Calculated properties

formula	space group	theory	ΔHf [eV per atom]	measured
Rb₂SbCl₆	P4/mmm	GGA-PBE	-1.39	-
V₂O(PO₄)	P-1	r²SCAN+rVV10	-2.52	-
SrHgO₂	C2/c	r²SCAN	-1.83	-
NaBaBi	P-62m	r²SCAN	-0.97	-
Sc₆ZnGa	Fm-3m	r²SCAN	-0.23	-
BiF3	R-3	HSE06+D3	-2.36	BiF3 (phase not stated): formation enthalpy -909.2 kJ/mol (298.15 K)
Mg₂SiS₄	I-42m	r²SCAN	-1.27	-
KPd₃TlS₂	R-3m	r²SCAN	-0.58	-
MnCr2S4	Pm	r²SCAN	-1.05	-
Li2EuIrIn2	Cmcm	r²SCAN	-0.35	-
WSe₃Br₆	P-1	r²SCAN+rVV10	-0.36	-
BeTe	P4/nmm	r²SCAN	-0.34	-
SrMgPd3Ge	P-6m2	r²SCAN	-0.68	-
lithium zinc nitride	F-43m	GGA-PBE	-0.26	formation enthalpy -137 kJ/mol, or -0.475 eV/atom (powder, high-temperature oxide melt drop solution calorimetry)
HfFe₅	F-43m	r²SCAN	-0.13	-
BeSbF5	P1	r²SCAN+rVV10	-2.92	-
Ga2AlS3Cl3	P1	GGA-PBE	-1.04	-
Ba₃ZnMn₂O₆	C2	HSE	-2.23	-
K₂OsO₂Cl₄	I4/mmm	r²SCAN+rVV10	-1.52	-
TaS₄I	P2/m	r²SCAN+rVV10	-0.59	-
NaVF₃	Imma	r²SCAN+U	-2.99	-
NaOsSn4	I4/mcm	r²SCAN	0.01	-
manganese carbodiimide	R-3m	r²SCAN	-0.30	-
RbLaTiO₄	P4/nmm	r²SCAN	-3.23	-